## Ag2ZnIn (space group I4/mmm), (100) surface plane, 8.3 Å film
r2SCAN results
mean nearest-neighbour distance: 2.863 angstrom
geometric slab thickness excluding atomic radii: 7.007 angstrom
shortest interatomic distance: 2.823 angstrom

## β-WB (space group Cmcm), (100) surface, 9.5 Å film
LDA results
remark: doubtful: it includes the strain energy of another functional's geometry
E_surf: 4.34 J/m²

## K3AuSn4 (space group Pmmn), Bi_Sn (site 2 of 2), 1 in 16
PBEsol results
ΔE_sub: 0.13 eV

## γ-MnO2 (space group C2/m), (001) surface plane, 6.0 Å film
HISS results
remark: not the ground state
theoretical energy gap: 2.28 eV
experiment: bulk MnO2 (pyrolusite, P42/mnm): band gap 0.25 eV

## LiSrCrF6 (space group P312), neutral F interstitial, 27-atom cell
RS-DDH results
theoretical gap between the highest occupied and lowest unoccupied levels: 5.622 eV
total magnetization of the cell: 8 Bohr magnetons
largest local magnetic moment (spin contribution): 2.864 Bohr magnetons

## Sc4HfN5 (space group Immm), (010) surface plane, 8.9 Å film
r2SCAN results
remark: doubtful
work function φ: 2.25 eV

## Rb3BAs2 (space group C2/c)
r2SCAN results
mean atomic volume: 34.9 Å^3/atom
experiment: volume 34.62 Å³/atom (diffraction)

## ZnGeSe (space group P3m1)
HSE06 results
theoretical energy gap: 0.00 eV

## MgZnAg4Si2S8 (space group Amm2)
PET-MAD-S 1.6 (machine-learned potential) results
heat of formation: -0.70 eV/atom

## Mg4NbRh5 (space group P4/mmm), Zr_Nb, 1 in 4
SevenNet-0 (machine-learned potential) results
ΔE_sub: -0.53 eV

## Sc4Pd2Al (space group R-3m), (0001) surface plane, 7.3 Å film
HSE06 results
work function φ: 2.74 eV

## InGaSTe (space group R3m)
TM results
remark: doubtful: it includes the strain energy of another functional's geometry
heat of formation: -0.42 eV/atom